First-principles data

Task: estimate the r2SCAN+rVV10 result for Mn4N (Pm-3m) (remark: doubtful).
Answer: isotropic shear modulus μ (Hill approximation) 58.03 GPa, VRH Young's modulus 148.5 GPa, stiffness matrix element C11 167.2 GPa, stiffness matrix element C12 84.64 GPa, stiffness matrix element C44 72.92 GPa and Poisson's ratio (Voigt–Reuss–Hill average) 0.279

Q: What does PET-OMAD-S (machine-learned potential) give for Ge3Si (C2/m) (-0.8% biaxial strain in the (100) plane) (remark: without LO-TO splitting)?
A: The highest-frequency Γ mode without LO–TO splitting is 455 1/cm.

Task: estimate the PET-MAD-S 1.6+D3(BJ) (machine-learned potential) result for SnTiS4 (P3m1).
Answer: mean atomic volume 21.3 Å^3/atom

Q: What does rev-vdW-DF2 give for Mo2S2SeTe (P3m1)?
A: The calculated electronic band gap is 0.33 eV.

Q: What does LDA give for W2MoSi6 (C222) (under biaxial strain of -3.6% in the (010) plane)?
A: The lowest optical-branch frequency at the BZ center (negative for an imaginary mode) is 161.6 1/cm.

Q: What does AM05 give for KMgScN2 (P-4m2)?
A: The E_form is -0.96 eV atom⁻¹.

Task: estimate the PBEsol result for TaVN2 (P-6m2) (+1% biaxial strain in the (0001) plane).
Answer: N(E) within ~0.2 eV of EF 0.111 states/eV per atom, strain energy per atom 4.517 meV atom⁻¹ and average in-plane stress (σxx + σyy)/2 (tensile > 0) 7.617 GPa

Task: estimate the MACE-MPA-0 (machine-learned potential) result for La4Ni3O8 (I4/mmm) (-1% biaxial strain in the (100) plane).
Answer: mean atomic volume 14.2 Å^3/atom
In experiments on unstrained La4Ni3O8 (I4/mmm), the volume is 13.72 Å³/atom (diffraction).

Q: What does PBEsol give for Ta2Nb3MoC6 (P3m1) (under biaxial strain of -3% in the (11-20) plane)?
A: The cell parameter a is 3.080 Å, the cell parameter along the c axis is 14.84 Å, the D_calc is 10.75 g/cm^3, the average nearest-neighbour interatomic distance is 2.141 Å, the shortest Ta–neighbor distance in the first coordination shell is 2.141 Å and the longest Ta–neighbour distance in the first coordination sphere is 2.206 Å.

Q: What does PBE+D3 give for CuZnCl4 (P-4m2) (under biaxial strain of -2.25% in the (001) plane)?
A: The net spin moment is 0.17 Bohr magnetons per atom.

Q: What does PW91 give for cubic PbVO3 (Pm-3m)?
A: The N(E) within ~0.2 eV of EF is 0.369 states/eV per atom.

Q: What does r2SCAN give for Ti2Ni2GeSi (P21/m) (under biaxial strain of +0.5% in the (010) plane)?
A: The mean atomic volume is 13.4 Å^3/atom.

Task: estimate the PBEsol result for SnSi4Ge5 (I-4m2) (under biaxial strain of -3.6% in the (001) plane).
Answer: strain energy per atom 26.61 meV atom⁻¹ and average in-plane stress (σxx + σyy)/2 (tensile > 0) -5.391 GPa

Task: estimate the HSE06@PBE result for Cd3ZnS4 (P-43m) (+1% biaxial strain in the (001) plane).
Answer: calculated smallest valence-to-conduction band gap at the same k-point 2.254 eV

Q: What does HSE06 give for Hg2Mg4Se3Te3 (P3m1)?
A: The calculated smallest valence-to-conduction band gap at the same k-point is 0.305 eV.

Q: What does r2SCAN give for In3GaS6 (R3) (-3% biaxial strain in the (0001) plane)?
A: The directionally averaged hole effective mass (harmonic mean) is 0.604 m_e, the strain energy per atom is 20.81 meV atom⁻¹ and the average in-plane stress (σxx + σyy)/2 (tensile > 0) is -5.447 GPa.